compound; symmetry; observed; theory; atomic volume [Å³/atom]
Ag3Sb; Pmmn, No. 59; volume 19.03 Å³/atom (diffraction); GGA-PBEsol; 19
GaIn3S6; R3, No. 146; -; PET-OMat-S (machine-learned potential); 22
niccolite (nickel arsenide); -; volume 14.07 Å³/atom (diffraction); GGA-PBEsol; 14
Al8TiTa; P2/m, No. 10; -; GGA-PBE; 17